[r²SCAN+D3(BJ)] Ba4Sr4Ca5 in I4/m: N(E) within ~0.4 eV of EF = 1.392 states/eV per atom
[AM05] BaSr3S4 in Cmmm: theoretical maximum gap around the Fermi energy = 2.432 eV, theoretical energy gap between occupied and unoccupied states = 2.432 eV
[HSEsol+SOC] LaYPS(11-20) surface in R3m, 8.1 Å thick film (remark: doubtful: it includes the strain energy of another functional's geometry): specific surface energy = 1.37 J m-2
[r2SCAN] YPO4 in P6222: average volume per atom = 20.4 Å³/atom; vs lab value: YPO4 (I41/amd): volume 11.90 Å³/atom (diffraction)
[r2SCAN] CsKPdH4 in I-4m2: theoretical maximum gap around the Fermi energy = 2.837 eV, theoretical energy gap between occupied and unoccupied states = 2.837 eV
[r2SCAN] Ba4AgP in P2/m: N(E) within ~0.4 eV of EF = 0.936 states/eV per atom
[MACE-MPA-0 (machine-learned potential)] MnWN2 in P63/mmc, W-site Mo, 1/8 substitution: substitutional energy = -0.26 eV
[r2SCAN] Nb10Ge7 in P-31m, (10-11) surface, 8.4 Å film: electron work function = 3.87 eV
[MS0] Ti4CoIr3Ge4 in Pm: theoretical VBM–CBM gap = 0.00 eV
[r²SCAN+rVV10] WCrFeAl in F-43m, Ge substituting for Al, 1 in 8 (remark: doubtful: the cells may be in different spin or electronic states, so their differences needn't come from the stated change): substitutional energy = 1.15 eV
[r2SCAN] IrNi5(10-10) surface in P-62m, 7.5 Å thick film: magnetic moment per atom = 0.82 μB per atom
[SG4] V2MoB4 in Immm, Ga substituting for B (9-fold site), 1 in 20: N(E) within ~0.4 eV of EF = 0.433 states/eV per atom
[HSE06] La6BiSb3Te2 in P-1, Y substituting for La (next to 1 Bi, 3 Sb and 2 Te), 1 in 18: substitutional energy = 0.46 eV
[PBEsol] Ca4Sn2N in I41/amd, N-site C, 1/4 substitution: N(E) within ~0.4 eV of EF = 0.462 states/eV per atom
[PBEsol] Mg4Pt2Ag in R-3m, Ag-site Cu, 1/4 substitution: N(E) within ~0.4 eV of EF = 0.341 states/eV per atom
[r2SCAN] La8SnBi3Te4 in R-3m, neutral Te vacancy (site 2 of 2), 32-atom cell: avg. 1NN radial relaxation around the defect (+ outward, − inward) = -0.019 angstrom, maximum host-atom displacement = 0.059 angstrom